Computed values

Crystal & Space group & System & Method & Remark & Result & experiment \\
\hline
Ag2MnSbSe4 & Pmn21 & neutral Sb vacancy, 32-atom cell & r²SCAN+rVV10 & - & density of states N(E) averaged over approximately EF ± 0.4 eV 0.382 states/eV per atom; spin polarization P close to the Fermi level 53.00 %; net spin magnetization integrated over the cell 15.49 Bohr magnetons; largest local magnetic moment (spin contribution) 4.197 Bohr magnetons & - \\
Pt3AgGa2(110) slab & P4/mmm, tetragonal & d_slab = 6.1 Å & DFT (r2SCAN) & - & vacuum work function 4.82 eV & - \\
RhF3 & Fd-3m & - & RS-DDH & - & calculated largest Eg near the Fermi energy 4.112 eV; calculated energy separation between the highest filled and lowest empty states 4.112 eV & - \\
BaMgBiF & P4/nmm, tetragonal & - & DFT (PBEsol) & - & calculated E_gap 0.97 eV & band gap = 0.9 eV (LaOAgS-type (1111) tetragonal, powder, diffuse reflectance) \\
Rb2PdCl3I(110) slab & Amm2, orthorhombic & d_slab = 4.1 Å & r²SCAN+rVV10 & - & electron affinity 3.76 eV & - \\
Ta2Ti3Pt3 & Cmmm & - & rVV10 & doubtful: it includes the strain energy of another functional's geometry & formation enthalpy -0.56 eV atom⁻¹ & - \\
V9Mo(100) slab & C2/m, monoclinic & d_slab = 12.2 Å & DFT (PBEsol) & - & vacuum work function 3.97 eV & - \\
Zr4SnPN2 & P-6m2, hexagonal & - & DFT (PBEsol) & - & density of states N(E) averaged over approximately EF ± 0.2 eV 0.334 states/eV per atom; VRH shear modulus G 95.59 GPa; Young's modulus (Voigt–Reuss–Hill average) 241.4 GPa; stiffness matrix element C11 268.5 GPa; stiffness matrix element C12 108.8 GPa; stiffness matrix element C13 118.2 GPa & - \\
HfZrCu3 & Cmcm & (010) surface, 12.6 Å film & DFT (PBEsol) & - & calculated E_gap 0.00 eV & - \\
VO(001) slab & P4/nmm, tetragonal & d_slab = 8.9 Å & DFT (r2SCAN) & doubtful: this method may have relaxed the cell to another structure than the given one & E_surf 0.01 J/m² & - \\
Ti2CrZn(110) slab & P4/mmm, tetragonal & d_slab = 4.3 Å & vdW-DF2 & - & density of states N(E) averaged over approximately EF ± 0.2 eV 1.058 states/eV per atom & - \\
β-MoSi2 & P6_222, hexagonal & gadolinium-for-molybdenum substitution, 1 out of 9 & optPBE-vdW & doubtful & net spin magnetization integrated over the cell 7.106 Bohr magnetons; largest local magnetic moment (spin contribution) 6.774 Bohr magnetons & - \\
Hf2ZrS3Se3 & R3 & V substituting for Zr, 1 in 4 & hybrid DFT (HSE06) & doubtful & calculated largest Eg near the Fermi energy 0.871 eV & - \\
Au3Ag4Sn2 & C2/m, monoclinic & neutral gold vacancy (next to 6 Ag, 3 Au and 3 Sn), 36 atoms/cell & HISS & - & density of states N(E) averaged over approximately EF ± 0.4 eV 0.253 states/eV per atom & - \\
wurtzite AlSb & P6_3mc, hexagonal & - & DFT (PBEsol) & - & cell volume per atom 29.3 A^3/atom & AlSb (F-43m): volume = 28.86 Å³/atom (diffraction) \\
Fe7Ni & P4/mmm & - & WC & - & density of states N(E) averaged over approximately EF ± 0.4 eV 1.070 states/eV per atom; spin polarization P close to the Fermi level -4.20 %; largest local magnetic moment (spin contribution) 2.438 Bohr magnetons & - \\
HgGa4As4S & R3m & (11-20) surface, 6.0 Å film & hybrid DFT (HSE06) & - & valence band maximum below the vacuum level 5.65 eV & - \\
CaCl2(101) slab & P4_2/mnm, tetragonal & d_slab = 3.5 Å & hybrid DFT (HSE06) & - & calculated E_gap 5.63 eV & bulk CaCl2 (Pnnm): band gap = 10.5 eV (single crystal, XPS and quantum yield) \\
SrMgPd2Ga & I-4m2, tetragonal & neutral strontium self-interstitial, 25 atoms/cell & OFR2 & - & density of states N(E) averaged over approximately EF ± 0.4 eV 0.446 states/eV per atom & - \\
Bi2Si2O7 & C2/m, monoclinic & - & hybrid DFT (HSE06) & - & calculated direct gap Eg,dir 3.551 eV & - \\
ordered SnS0.8Se1.2 & P3m1, trigonal & antimony-for-tin substitution (site 4 of 5), 1 out of 15 & rVV10 & - & substitutional energy 0.72 eV & - \\
GeGa4Se7 & Pc & Sb substituting for Se (site 2 of 7), 1 in 28 & DFT (r2SCAN) & - & substitutional energy 2.03 eV & - \\
VCu2 & Cmcm, orthorhombic & - & OFR2 & doubtful: it includes the strain energy of another functional's geometry & formation enthalpy 0.15 eV atom⁻¹ & - \\
Mg2Zr4CN & P-3m1, trigonal & neutral nitrogen-on-carbon antisite defect, 32 atoms per supercell, pure elements as reference & DFT-LDA & doubtful: it includes the strain energy of another functional's geometry & formation enthalpy -2.63 eV & - \\